Computed values

[RPBE] pseudomorphic monolayer of Au on W(110) (remark: the added element's arrangement is assumed): work function = 4.74 eV
[DFT-PBEsol] Al (Fm3̄m), (3 1̄ 1) surface plane, vicinal to (100), no surface reconstruction (remark: not checked against measurements): work function = 4.21 eV
[DFT-PBEsol] Mo(110) with Ta in a quarter of its top layer (remark: the added element's arrangement is assumed): work function = 4.74 eV
[r2SCAN+rVV10//rev-vdW-DF2] RhSi (Pnma), (201) surface plane, outer planes as cut: RhSi/Rh/Si/Si at depths of 0.0/0.3/0.6/1.0 Å, axes: 5.6 × 3.1 × 6.4 Å (remark: not checked against measurements): work function = 4.60 eV
[RPBE//rev-vdW-DF2] HfSi (Pnma), (111) surface plane, outer planes as cut: Si/Hf/Hf/Si at depths of 0.0/0.3/0.6/0.9 Å, axes: 6.9 × 3.8 × 5.2 Å (remark: not checked against measurements): work function = 3.93 eV
[RPBE on rescaled PBEsol geometries] RuAl (Pm3̄m), (6 5 1̄) surface plane, vicinal to (110), no surface reconstruction (remark: not checked against measurements): work function = 4.54 eV
[rev-vdW-DF2] NiSi2 (Fm-3m), (100) surface, outer planes as cut: Si2/Ni/Si2/Ni at depths of 0.0/1.4/2.7/4.1 Å (remark: not checked against measurements): work function = 4.94 eV; vs measured: NiSi2 (Fm-3m): work function 5.03 eV
[optB88-vdW//rev-vdW-DF2] WSi₂ (I4/mmm), (211) surface plane, outer planes as cut: Si/W/Si/Si at depths of 0.0/0.5/1.0/1.4 Å, axes: 3.2 × 3.2 × 7.9 Å (remark: not checked against measurements): work function = 4.79 eV; vs measured: WSi2 (I4/mmm): work function 4.62 eV
[r2SCAN+rVV10//rev-vdW-DF2] IrSi (Pnma), (100) surface plane, outer planes as cut: Ir2/Si/Si/Ir2 at depths of 0.0/1.0/1.8/2.8 Å, axes: 5.6 × 3.3 × 6.3 Å (remark: not checked against measurements): work function = 5.06 eV; vs measured: IrSi (Pnma): work function 5.08 eV (photoemission in UHV)
[rev-vdW-DF2] Rh₂Si (Pnma), (111) surface plane, outer planes as cut: Si/Si/Rh/Rh at depths of 0.0/0.2/0.3/0.5 Å, axes: 5.5 × 3.9 × 7.4 Å (remark: not checked against measurements): work function = 4.82 eV
[RPBE on rescaled PBEsol geometries] Ta (Im-3m), (750) surface, unreconstructed, vicinal to (110) (remark: not checked against measurements): work function = 4.26 eV; vs measured: Ta (body-centered cubic, Im-3m): work function 4.12 eV (thermionic)
[optB88-vdW//rev-vdW-DF2] Mo₃Al (Pm3̄n), (211) surface plane, outer planes as cut: Mo2/Mo2/Al2Mo2/Mo2 at depths of 0.0/1.0/1.5/2.0 Å (remark: not checked against measurements): work function = 4.03 eV